Pd8Ga2Al (C2/m, no. 12); r²SCAN; average volume per atom: 14.7 Å³ per atom
Ce4NpO10 (I4/mmm, no. 139); r²SCAN; average volume per atom: 13.4 Å³ per atom
CsAu3Si (C2/m, no. 12); r²SCAN; average volume per atom: 26.7 Å³ per atom
Na2ErSbS4 (P2/m, no. 10); r²SCAN; average volume per atom: 22.5 Å³ per atom
Lu2Co17 (P63/mmc); r²SCAN; average volume per atom: 12.3 Å³ per atom
Ce4CBr2Cl3 (C2/m, no. 12); r²SCAN+U; average volume per atom: 28.2 Å³ per atom
YHTe (P-6m2, no. 187); r²SCAN; average volume per atom: 19.6 Å³ per atom
Mn5Si3 (I4/mcm); r²SCAN; average volume per atom: 12.6 Å³ per atom [measured: Mn5Si3 (P63/mcm): volume = 12.38 Å³/atom (diffraction)]
PdAlIrO6 (P-31c, no. 163); r²SCAN; average volume per atom: 10.0 Å³ per atom
Mn2Am3Sb3O14 (R-3m, no. 166); r²SCAN+U; average volume per atom: 12.9 Å³ per atom
Li7N2H (R-3m, no. 166); r²SCAN; average volume per atom: 10.6 Å³ per atom
TlCu2TcCl8 (P-1); r²SCAN+U+rVV10; average volume per atom: 24.4 Å³ per atom
CaYS2 (R-3m, no. 166); r²SCAN; average volume per atom: 21.9 Å³ per atom
(C6H18N2)Cl2 (P-1, no. 2); r²SCAN+rVV10; average volume per atom: 8.4 Å³ per atom [measured: volume = 9.35 Å³/atom (293 K, diffraction)]
Sc4IrTe (Pnma, no. 62); r²SCAN; average volume per atom: 21.8 Å³ per atom
Sc2Ni3Pt3 (Pmmm); r²SCAN; average volume per atom: 14.2 Å³ per atom